Calculated properties

With PBE0, we obtain for FeGe(OH)6 (space group P1) a total magnetic moment per atom of 0.1 μB per atom. With AM05, we obtain for rock-salt lithium hydride a sound velocity, longitudinal of 10.6 km/s, a shear wave velocity of 7.26 km/s and a Debye temperature TD of 1175 K. Experiment gives it a longitudinal speed of sound of 10.05 km/s (polycrystal, 298 K, 7Li isotope, ultrasound), a transverse speed of sound of 6.7 km/s (polycrystal, 298 K, 7Li isotope, shock waves) and a Debye temperature of 936 K (0 to 298 K, calorimetric, average over temperature range). Calculations on NaB15 (space group Imma) with MS2 yield a unit-cell parameter a of 5.825 Å, a lattice constant b of 10.216 Å and a lattice parameter c of 8.407 Å. Experiment gives NaB15 (Imma) a = 5.847, b = 10.298, c = 8.415 Å (diffraction, on the paper's own axes). Calculations on chalcopyrite AgAlS2 (space group I-42d) with HSE yield a calculated band gap of 3.1 eV. When it is measured, the band gap is 3.13 eV (chalcopyrite). With vdW-DF3-opt2, we obtain for chalcopyrite lithium indium ditelluride (space group I-42d) an E_form of -0.6 eV atom⁻¹. Calculations on zinc-blende AlAs (space group F-43m) with MS2 yield a zone-center transverse-optic mode frequency ωTO of 366 cm⁻¹. Experimentally, AlAs (F-43m) has a zone-centre TO phonon of 360.9 cm⁻¹ (Raman). With r²SCAN, we obtain for thortveitite-type Mn2P2O7 (space group C2/m) a volume of 11 Å³ per atom. Experiment gives it a volume of 11.45 Å³/atom (diffraction). Calculations on alpha-quartz-type gallium(III) arsenate with r²SCAN+D4 yield a volume of 13 Å³ per atom. When it is measured, the volume is 13.63 Å³/atom (293 K, diffraction). With SCAN, we obtain for NaCl-type baria a bulk modulus K of 77 GPa. Measurements on it find a bulk modulus of 69 GPa (NaCl type). With B3LYP, we obtain for tricesium arsenide (space group P63cm) (on the r2SCAN+rVV10 structure) a calculated Eg (direct) of 1.06 eV. With PBE0, we obtain for ErBiW2O9 (space group Pnma) (remark: 4f levels left out) a calculated Eg (direct) of 5.16 eV. Calculations on PbAlO(BO3) (space group Pnma) with BLYP, Reuss's bound, as under hydrostatic pressure yield a bulk modulus K of 57 GPa. With HSE, we obtain for rock-salt SrO (space group Fm-3m) a calculated Eg (direct) of 4.89 eV. As measured, it has a smallest direct gap of 5.79 eV (NaCl type, single crystal, 2 K, direct gap at X point). With GGA-PBE, we obtain for SnNb2O6 (space group C2/c) a unit-cell parameter a of 17.356 Å, a lattice constant b of 4.922 Å, a lattice parameter c of 5.671 Å and a lattice angle β of 92.12 deg. As measured, SnNb2O6 (C2/c) has a = 17.12 Å (film, 20 nm, X-ray diffraction, on the paper's own axes). With r²SCAN, we obtain for lanthanum hexaboride (space group Pm-3m) an aggregate shear modulus of 139 GPa, an E_iso of 332 GPa, a c11 of 491 GPa, a c12 of 24.2 GPa, a c13 of 24.2 GPa and a c33 of 491 GPa. In the lab, it shows a Young's modulus of 400 GPa, a C11 of 453 GPa and a C12 of 18.2 GPa (single crystal, 300 K, sound velocity). Calculations on vacancy-ordered double perovskite Cs2TeBr6 (space group Fm-3m) (on the r2SCAN+rVV10 structure) with DD-r²SCANH with spin-orbit coupling yield a calculated band gap of 3.2 eV. Experimentally, Cs2TeBr6 (Fm-3m) has an optical gap of 1.9 eV (powder, absorption edge).